Calculated properties

AM05 gives the (100) surface of δ′-dititanium nitride (8.2 Å film) a work function Φ of 2.72 eV.

PBEsol gives a neutral V_O center (next to 1 Ge and 2 Sn) in HfSn2GeO8 (Immm) (24-atom cell, from the pure elements) a formation energy of 3.99 eV.

r2SCAN gives the (010) surface of TaVO5 (P2_1/m) (5.6 Å film) a mean NN distance of 1.760 Å, a slab thickness between the outermost nuclei of 5.493 Å and a minimum distance between any two atoms of 1.570 Å.

PBE gives TiSnSi2O8 (Immm) a lattice constant a of 5.776 Å, a unit-cell parameter b of 6.337 Å and a lattice parameter c of 6.438 Å.

WC predicts that a P_Ge center in Pb2CGe (P-4m2) (25% P) has a N(E) within ~0.4 eV of E_F of 0.280 states/eV per atom.

PBE predicts that In3Ga2PAs4 (R3m) (remark: doubtful) has a C44 of 26.87 GPa, a Poisson's ratio (Voigt–Reuss–Hill average) of 0.273, a Vickers hardness (empirical model) of 4.382 GPa, a polycrystalline longitudinal sound velocity of 4.278 km s⁻¹, an aggregate shear-wave velocity V_S of 2.392 km s⁻¹ and a Debye temperature from elastic wave velocities of 265.3 K.

LDA gives PtNiGe2 (Pmn21) a lattice constant a of 3.566 Å, a unit-cell parameter b of 5.461 Å, a lattice parameter c of 5.912 Å, a volumetric mass density of 11.51 g/cm3, a mean NN distance of 2.395 Å and a minimum distance between any two atoms of 2.386 Å.

In experiments on Cu (Fm-3m), a = 3.615 Å (fcc). PBE predicts that copper (Fm-3m) has a lattice constant a of 3.634 Å, a mean NN distance of 2.569 Å and a mean Cu–neighbor distance (12 nearest neighbors) of 2.569 Å.

rev-vdW-DF2 gives a neutral V_Se center (next to 3 W) in HfWS2Se2 (P3m1) (24-atom cell, from the pure elements) a formation energy of 3.73 eV.

In experiments on TaS2 (P63/mmc), the work function is 5.6 eV. r²SCAN+rVV10 predicts that a sheet of TaS2 (R-3m) (3 layers) has a work function Φ of 5.18 eV.

HSEsol gives a Cu_Zn center in MgZnO2 (Pmc2_1) (1 in 8) a computed E_LUMO − E_HOMO of 2.996 eV, a net μ_spin per cell of 1 μB and a highest spin magnetic moment among all atomic sites of 0.758 μB.

r2SCAN predicts that stannite CZTSe has a computed E_LUMO − E_HOMO of 0.000 eV.

r2SCAN gives the (110) surface of PaSO (F-43m) (6.3 Å film) a surface energy γ of 0.35 J m⁻².

r2SCAN gives InGa2Al3As5P (Cm) (remark: doubtful: it includes the strain energy of another functional's geometry) an enthalpy of formation of -0.54 eV/atom.

In experiments on HfO2 (phase not stated), the band gap is 6.0 eV (gate dielectric). revPBE gives the (100) surface of hafnium dioxide (P4_2/nmc) (7.1 Å film) a computed E_g of 3.84 eV.

HSE06@PBE gives a sheet of CdCl2 (R-3m) (1 layer) an IP of 8.92 eV.